Simulation summary

copper germanium sulfide in No. 44; DFT (LDA) (remark: doubtful: it includes the strain energy of another functional's geometry); ΔH_f: -0.44 eV atom⁻¹ [observed: Cu2GeS3 (Cc): formation enthalpy -214 kJ/mol (by electromotive force measurements)]